DFT results

When Nb<sub>2</sub>NiSi<sub>2</sub> in C2/m is calculated with r2SCAN, the volume is 14.2 Å³/atom.
When Co5Pt6Cu in Cmmm is calculated with r2SCAN, the volume is 13.4 Å³/atom.
When Ba<sub>2</sub>GdCl<sub>7</sub> in P2<sub>1</sub>/c is calculated with r2SCAN+rVV10, the volume is 27.7 Å³/atom.
We ran r2SCAN+rVV10 on Li2SnCl6 in P-31m and found that its volume is 22.4 Å³/atom.
When Rb<sub>2</sub>ScGaI<sub>6</sub> in R-3 is calculated with r2SCAN+rVV10, the volume is 41.2 Å³/atom.
When C14H9NOS in P21 is calculated with r2SCAN+rVV10, the volume is 10.6 Å³/atom.
We ran r2SCAN+rVV10 on LiTc<sub>2</sub>Br<sub>8</sub> in P1 and found that its volume is 26.6 Å³/atom.
We ran r2SCAN+U on MgVAs<sub>2</sub>O<sub>7</sub> in P2<sub>1</sub>/c and found that its volume is 12.8 Å³/atom.
We ran r2SCAN on Sc<sub>4</sub>Co<sub>2</sub>Ni in R-3m and found that its volume is 17.1 Å³/atom.
When Ce<sub>3</sub>Tb<sub>5</sub>N<sub>8</sub> in R-3m is calculated with r2SCAN, the volume is 15.4 Å³/atom.
When Ti2Pd2SnGe in Pm is calculated with r2SCAN, the volume is 18.4 Å³/atom.
When CsRb<sub>3</sub>W<sub>2</sub>S<sub>8</sub> in P-3m1 is calculated with r2SCAN+rVV10, the volume is 35.8 Å³/atom.
When Ra<sub>5</sub>GeBr<sub>5</sub> in C2/m is calculated with r2SCAN+rVV10, the volume is 44.0 Å³/atom.
We ran r2SCAN+U on Ra<sub>2</sub>MnSi<sub>2</sub>O<sub>7</sub> in P-42<sub>1</sub>m and found that its volume is 16.4 Å³/atom.
When LaPdSn2 in Cmcm is calculated with r2SCAN, the volume is 25.4 Å³/atom.
We ran r2SCAN on GdFe<sub>6</sub>Ga<sub>6</sub> in Immm and found that its volume is 14.3 Å³/atom.
We ran r2SCAN+rVV10 on In2Nb3S6 in R32 and found that its volume is 21.5 Å³/atom.
When Cs<sub>2</sub>BaP<sub>2</sub>O<sub>6</sub> in R-3m is calculated with r2SCAN, the volume is 19.2 Å³/atom.
We ran r2SCAN on RhZnIn2 in P63/mmc and found that its volume is 18.3 Å³/atom.
We ran r2SCAN on Sr<sub>4</sub>Pd<sub>5</sub>P<sub>5</sub> in Cmcm and found that its volume is 20.3 Å³/atom. In experiments on Sr4Pd5P5 (Cmcm), the volume is 20.08 Å³/atom (diffraction).
We ran r2SCAN on CaMg<sub>2</sub>Ga in Cmcm and found that its volume is 24.1 Å³/atom.
When Ag2MnAuCl8 in P-1 is calculated with r2SCAN+U, the volume is 23.9 Å³/atom.
We ran r2SCAN on MnRhAs in P21/c and found that its volume is 15.7 Å³/atom. Experiment gives MnRhAs (P-62m) a volume of 15.02 Å³/atom (diffraction).
When NaY<sub>2</sub>BiO<sub>6</sub> in R3 is calculated with r2SCAN, the volume is 14.4 Å³/atom.
We ran r2SCAN on Ag<sub>2</sub>AuZn<sub>2</sub> in Immm and found that its volume is 16.6 Å³/atom.
We ran r2SCAN on Mg<sub>5</sub>Ir<sub>4</sub>Sn in C2/m and found that its volume is 15.9 Å³/atom.
When CaPb<sub>2</sub>(BO<sub>3</sub>)<sub>2</sub> in C2/m is calculated with r2SCAN, the volume is 13.2 Å³/atom.
When C<sub>4</sub>H<sub>4</sub>O<sub>2</sub> in P2<sub>1</sub> is calculated with r2SCAN+rVV10, the volume is 9.6 Å³/atom. Experimentally, C4H4O2 (P21) has a volume of 10.77 Å³/atom (262 K, diffraction).
When Ca<sub>2</sub>GeAs<sub>2</sub> in P2<sub>1</sub>/c is calculated with r2SCAN, the volume is 24.4 Å³/atom.
We ran r2SCAN on NbPdPt in Imm2 and found that its volume is 15.7 Å³/atom.
We ran r2SCAN on La2Nb2O5S2 in I4/mmm and found that its volume is 17.2 Å³/atom.
When Mg<sub>2</sub>NiO<sub>4</sub> in Imma is calculated with r2SCAN+U, the volume is 10.0 Å³/atom.